Computed values

compound; symmetry; system; method; remark; highest phonon wavenumber at q = 0 (without LO–TO splitting) [cm⁻¹]; observed
TiWTaC; P6̄m2; -; PET-OMAD-S (machine-learned potential); without LO-TO splitting; 676; -
B1 LaP; -; -; PBEsol; without LO-TO splitting; 169; -
HgAl2Te4; I-4; -; PBEsol; without LO-TO splitting; 327; -
TaV₂N₃; P6̄m2; -; PET-MAD-S 1.6 (machine-learned potential); without LO-TO splitting; 672; -
CaSiF6; Fm-3m; -; vdW-DF-C09; without LO-TO splitting; 737; -
NbWC; P4/nmm; -; SevenNet-0 (machine-learned potential); without LO-TO splitting; 607; -
SrSi₂; P3̄m1; -; PBEsol; without LO-TO splitting; 417; -
beta1-Cu3Al; Fm-3m; +2.4% biaxial strain in the (001) plane, other dimensions held; PET-OMat-S (machine-learned potential); without LO-TO splitting; 259; -
Ti₂CuAl; I4/mmm; -; PET-MAD-S 1.6 (machine-learned potential); without LO-TO splitting; 375; -
Ti; P6/mmm; pressure: 6 GPa; PET-OMAD-S (machine-learned potential); without LO-TO splitting; 217; -
rock-salt BaO; Fm-3m; at 3 GPa; PBEsol; "doubtful; without LO-TO splitting"; 101; BaO (Fm-3m) at ambient pressure: highest zone-centre phonon 146 cm⁻¹ (infrared TO mode)
NbWMo₂; Fm3̄m; -; PBE; without LO-TO splitting; 243; -
D022 VAl₃; I4/mmm; -; r2SCAN; without LO-TO splitting; 401; -
TiSiC; I4̄m2; -; PBEsol; without LO-TO splitting; 881; -
MoCu; P4/mmm; -; PBEsol; without LO-TO splitting; 258; -
Ca₂PCl; R3̄m; -; PBEsol; without LO-TO splitting; 276; -